Computed values

When Fe$_{5}$Pd (#65) is calculated with r2SCAN, the maximum local moment m$_{max}$ is 3.13 Bohr magnetons, the net magnetization is 2.27 T, the absolute spin polarisation at the Fermi level is 54 % and the FM stabilisation energy against the most favourable competing order is 148 meV per magnetic atom.

We ran r2SCAN on GdV$_{6}$Sn$_{6}$ (#191) and found that its maximum local moment m$_{max}$ is 7.17 Bohr magnetons, its net magnetization is 0.23 T, its absolute spin polarisation at the Fermi level is 15 % and its FM stabilisation energy against the most favourable competing order is -56 meV per magnetic atom. Measurements on it find a saturation moment per atom of 0.5385 μB (MgFe6Ge6-type hexagonal, single crystal, in a saturating field, 2 K, isothermal magnetisation).

When NaGaVO$_{4}$ (#13) is calculated with r²SCAN+U (remark: the magnetic order is undecided), the maximum local moment m$_{max}$ is 0.77 Bohr magnetons, the net magnetization is 0.00 T and the FM stabilisation energy against the most favourable competing order is -1 meV per magnetic atom.

When Ba8Mn8O21 (Pm) is calculated with r²SCAN+U, the maximum local moment m$_{max}$ is 3.19 Bohr magnetons, the net magnetization is 0.00 T and the FM stabilisation energy against the most favourable competing order is -71 meV per magnetic atom.

We ran r2SCAN on GdZn (Pm-3m) and found that its maximum local moment m$_{max}$ is 7.29 Bohr magnetons, its net magnetization is 1.96 T, its absolute spin polarisation at the Fermi level is 12 % and its FM stabilisation energy against the most favourable competing order is 34 meV per magnetic atom. As measured, GdZn (Pm-3m) has a saturation moment per atom of 3.75 μB (printed per Gd atom).

We ran r2SCAN on CuMnBr$_{4}$ (#82) and found that its maximum local moment m$_{max}$ is 4.29 Bohr magnetons, its net magnetization is 0.25 T and its FM stabilisation energy against the most favourable competing order is 28 meV per magnetic atom.

We ran r²SCAN+rVV10 on orthorhombic GdTiO$_{3}$ and found that its maximum local moment m$_{max}$ is 6.80 Bohr magnetons, its net magnetization is 1.20 T and its FM stabilisation energy against the most favourable competing order is -35 meV per magnetic atom. Experiment gives it a saturation moment per atom of 1.16 μB (at high field, magnetization).

When Gd$_{2}$RuPt (#123) is calculated with r²SCAN+rVV10, the maximum local moment m$_{max}$ is 7.09 Bohr magnetons, the net magnetization is 1.99 T and the absolute spin polarisation at the Fermi level is 1 %.

We ran r2SCAN on orthorhombic MnCoSi and found that its maximum local moment m$_{max}$ is 3.37 Bohr magnetons, its net magnetization is 1.28 T, its absolute spin polarisation at the Fermi level is 10 % and its FM stabilisation energy against the most favourable competing order is 77 meV per magnetic atom. In the lab, it shows an ordered moment of 2.6 μB (TiNiSi type, for Mn).

When Fe11TiO16 (Pnnm) is calculated with r²SCAN+U, the maximum local moment m$_{max}$ is 3.86 Bohr magnetons, the net magnetization is 0.39 T and the FM stabilisation energy against the most favourable competing order is -166 meV per magnetic atom.

We ran r²SCAN+rVV10 on La$_{2}$SiO$_{2}$ (#139) and found that its maximum local moment m$_{max}$ is 0.55 Bohr magnetons, its net magnetization is 0.00 T and its FM stabilisation energy against the most favourable competing order is -25 meV per magnetic atom.

When Bi$_{5}$CoFe$_{4}$O$_{15}$ (#1) is calculated with r²SCAN+U, the maximum local moment m$_{max}$ is 3.76 Bohr magnetons, the net magnetization is 0.00 T and the FM stabilisation energy against the most favourable competing order is -149 meV per magnetic atom.

We ran r²SCAN+U on Mn$_{3}$Al$_{2}$O$_{8}$ (#12) (remark: the magnetic order is undecided) and found that its maximum local moment m$_{max}$ is 3.36 Bohr magnetons, its net magnetization is 0.96 T and its FM stabilisation energy against the most favourable competing order is 0.0 meV per magnetic atom.

We ran r²SCAN+U on Ca3Ti5O12 (R-3c) (remark: the magnetic order is undecided) and found that its maximum local moment m$_{max}$ is 0.69 Bohr magnetons, its net magnetization is 0.00 T and its FM stabilisation energy against the most favourable competing order is -1 meV per magnetic atom.

When Mn4Fe3Al (Immm) is calculated with r2SCAN, the maximum local moment m$_{max}$ is 3.41 Bohr magnetons, the net magnetization is 0.00 T and the absolute spin polarisation at the Fermi level is 0.00 %.

When Co (Fm-3m) is calculated with r2SCAN, the maximum local moment m$_{max}$ is 1.95 Bohr magnetons, the net magnetization is 1.98 T, the absolute spin polarisation at the Fermi level is 59 % and the FM stabilisation energy against the most favourable competing order is 265 meV per magnetic atom. Experimentally, it has a saturation magnetisation of 1.759 T (γ). Experimentally, Co (cubic close-packed (fcc), nanocrystalline, Fm-3m) has an ordered moment of 1.8 μB (film, 21.6 nm, for Co, 300 K, SQUID magnetometry).

When Ni$_{9}$In$_{3}$H$_{2}$ (#164) is calculated with r2SCAN (remark: the magnetic order is undecided), the maximum local moment m$_{max}$ is 0.14 Bohr magnetons, the net magnetization is 0.06 T, the absolute spin polarisation at the Fermi level is 63 % and the FM stabilisation energy against the most favourable competing order is 2 meV per magnetic atom.

When HfCoGa (#189) is calculated with r2SCAN (remark: the magnetic order is undecided), the maximum local moment m$_{max}$ is 0.90 Bohr magnetons, the net magnetization is 0.07 T, the absolute spin polarisation at the Fermi level is 0.00 % and the FM stabilisation energy against the most favourable competing order is -19 meV per magnetic atom.

We ran r2SCAN on briartite (Cu$_{2}$FeGeS$_{4}$) and found that its maximum local moment m$_{max}$ is 3.21 Bohr magnetons, its net magnetization is 0.00 T and its FM stabilisation energy against the most favourable competing order is -14 meV per magnetic atom. In the lab, it shows an ordered moment of 3.5 μB (for Fe, give or take 0.3, at 4.2 K, by neutron diffraction, on a powder).

We ran r2SCAN on DyMnFe (Imma) (remark: 4f moments left out) and found that its maximum local moment m$_{max}$ is 3.55 Bohr magnetons, its net magnetization is 0.00 T, its absolute spin polarisation at the Fermi level is 0.00 % and its FM stabilisation energy against the most favourable competing order is -82 meV per magnetic atom.

We ran r²SCAN+rVV10 on Y2CoSi2 (C2/m) and found that its maximum local moment m$_{max}$ is 0.93 Bohr magnetons, its net magnetization is 0.16 T, its absolute spin polarisation at the Fermi level is 29 % and its FM stabilisation energy against the most favourable competing order is 7 meV per magnetic atom.

When Ca3Mn2WO9 (P21/c) is calculated with r²SCAN+U, the maximum local moment m$_{max}$ is 3.48 Bohr magnetons, the absolute spin polarisation at the Fermi level is 100 % and the FM stabilisation energy against the most favourable competing order is 7 meV per magnetic atom.

When Ce2Zr2O7 (Fd-3m) is calculated with r2SCAN (remark: the magnetic order is undecided), the maximum local moment m$_{max}$ is 0.93 Bohr magnetons, the net magnetization is 0.15 T and the FM stabilisation energy against the most favourable competing order is 0.0 meV per magnetic atom.

When Ti$_{5}$Ir (#65) is calculated with r2SCAN, the maximum local moment m$_{max}$ is 1.00 Bohr magnetons, the net magnetization is 0.00 T, the absolute spin polarisation at the Fermi level is 0.00 % and the FM stabilisation energy against the most favourable competing order is -21 meV per magnetic atom.

When MgV8O20 (Pm) is calculated with r²SCAN+rVV10 (remark: the magnetic order is undecided), the maximum local moment m$_{max}$ is 0.40 Bohr magnetons, the net magnetization is 0.07 T and the FM stabilisation energy against the most favourable competing order is 0.0 meV per magnetic atom.

When Li2 S3 U1 (C2/m) is calculated with r2SCAN (remark: the magnetic order is undecided), the maximum local moment m$_{max}$ is 1.91 Bohr magnetons, the net magnetization is 0.19 T, the absolute spin polarisation at the Fermi level is 100 % and the FM stabilisation energy against the most favourable competing order is 1 meV per magnetic atom.

When γ-Ti3O5 (C2/c) is calculated with r2SCAN, the maximum local moment m$_{max}$ is 0.51 Bohr magnetons, the net magnetization is 0.27 T, the absolute spin polarisation at the Fermi level is 94 % and the FM stabilisation energy against the most favourable competing order is 4 meV per magnetic atom.

When Mg2 N1 Pb1 (P-3m1) is calculated with r2SCAN (remark: the magnetic order is undecided), the maximum local moment m$_{max}$ is 0.04 Bohr magnetons, the net magnetization is 0.03 T and the absolute spin polarisation at the Fermi level is 30 %.

We ran r2SCAN on Ag$_{2}$MnGeSe$_{4}$ (#82) and found that its maximum local moment m$_{max}$ is 4.26 Bohr magnetons, its net magnetization is 0.00 T and its FM stabilisation energy against the most favourable competing order is -10 meV per magnetic atom.

When FeB (#141) is calculated with r2SCAN, the maximum local moment m$_{max}$ is 2.19 Bohr magnetons, the net magnetization is 1.52 T, the absolute spin polarisation at the Fermi level is 39 % and the FM stabilisation energy against the most favourable competing order is 29 meV per magnetic atom. Experimentally, FeB (Pnma) has an ordered moment of 1.1 μB (for Fe, 4 K, magnetisation). Experimentally, FeB (beta-FeB type, Pnma) has a saturation moment per atom of 0.55 μB (4 K, magnetometry).

When Fe$_{2}$Co$_{3}$Ga (#164) is calculated with r2SCAN, the maximum local moment m$_{max}$ is 3.00 Bohr magnetons, the net magnetization is 1.70 T, the absolute spin polarisation at the Fermi level is 65 % and the FM stabilisation energy against the most favourable competing order is 116 meV per magnetic atom.

We ran HSE06 on Ni$_{2}$Mn$_{3}$O$_{8}$ (#12) and found that its maximum local moment m$_{max}$ is 2.58 Bohr magnetons, its net magnetization is 0.45 T and its FM stabilisation energy against the most favourable competing order is -55 meV per magnetic atom.